Simulation summary

[DFT (LDA)] Ga₃PAs₂ [I4/mmm]: calculated bandgap energy = 0.00 eV
[DD-r²SCANH] CdSiO₃ (cadmium metasilicate) [R-3]: calculated bandgap energy = 5.16 eV; vs experiment: CdSiO3 (P21/c): band gap 5.1 eV (powder, 10 K, synchrotron UV-VUV luminescence excitation edge)
[SOGGA11] GaNiP [F-43m], lattice parameters set to NiAlP values: calculated bandgap energy = 0.00 eV
[vdW-DF-C09] CaNa₂GeCl₆ [R3], (0001) biaxial strain, ε = -1.5%: calculated bandgap energy = 4.03 eV
[DD-r²SCANH] In₂MgGeN₄ [I-4]: calculated bandgap energy = 2.16 eV
[HISS] CdPbSSe [P6₃mc], lattice parameters set to HgCdSSe values: calculated bandgap energy = 1.49 eV
[sX-LDA] Sc₃Te₂Se [P-3m1], uniaxially strained by -4.5% along [0001], zero transverse strain: calculated bandgap energy = 0.00 eV
[DD-PBE0] ZnLiRbS₂ [C2/c]: calculated bandgap energy = 4.51 eV
[DD-RSH-CAM] Sc₂LaF₃At₆ [Cm]: calculated bandgap energy = 2.82 eV
[DFT-HSE06] Si₅C₃Ge₂ [I-4m2], (001) biaxial strain, ε = +0.8%: calculated bandgap energy = 0.00 eV
[HISS+SOC] RhCdTlCl₆ [P312], (10-10) biaxial strain, ε = -1%: calculated bandgap energy = 3.79 eV
[DFT (LDA)] MgSiN₂ (magnesium silicon nitride) [R-3m]: calculated bandgap energy = 0.00 eV; vs experiment: MgSiN2 (wurtzite-type superstructure, orthorhombic, Pna21): band gap 5.6 eV (powder, X-ray absorption and emission spectroscopy)
[DFT-PBEsol] Zn₃BeSe₄ [P3m1]: calculated bandgap energy = 1.67 eV
[LDA (VWN)] Mo₃Hf [P4/mmm]: calculated bandgap energy = 0.00 eV
[DFT-HSE06] ScZr3 [Pmm2], on the lattice of YZr3: calculated bandgap energy = 0.00 eV
[revTPSS] L12 titanium trialuminide [Pm-3m]: calculated bandgap energy = 0.00 eV; vs experiment: TiAl3 (phase not stated): band gap 0 eV (metallic, no gap)
[PBEsol+D3] ordered Mg₀.₅Zn₀.₅O [P6₃mc]: calculated bandgap energy = 1.61 eV; vs experiment: Mg0.5Zn0.5O (alloy): band gap 4.5 eV (film)
[DFT-HSE06] ilmenite-type ZnSnO3 [R-3]: calculated bandgap energy = 3.36 eV; vs experiment: optical gap 3.7 eV (at an unstated temperature, by optical absorption)
[DFT-PBEsol] Pb₃SeTe₂ [P-3m1]: calculated bandgap energy = 0.48 eV
[DFT-HSE06] ordered PbSe₀.₇₅Te₀.₂₅ [R-3m]: calculated bandgap energy = 0.87 eV
[PBEsol+D3(BJ)] Al₂BaH₂ [P-3m1], lattice parameters set to BaGa₂H₂ values: calculated bandgap energy = 0.00 eV
[DFT-HSE06] AlZn₂V [P4/mmm], lattice parameters set to NbZn₂Al values: calculated bandgap energy = 0.00 eV
[DFT-HSE06] θ-alumina [C2/m], uniaxially strained by +2.4% along [100], zero transverse strain: calculated bandgap energy = 6.37 eV; vs experiment: unstrained Al2O3 (θ, C2/m): band gap 7.4 eV
[sX-LDA] KCs₂OI [P4/mmm]: calculated bandgap energy = 1.13 eV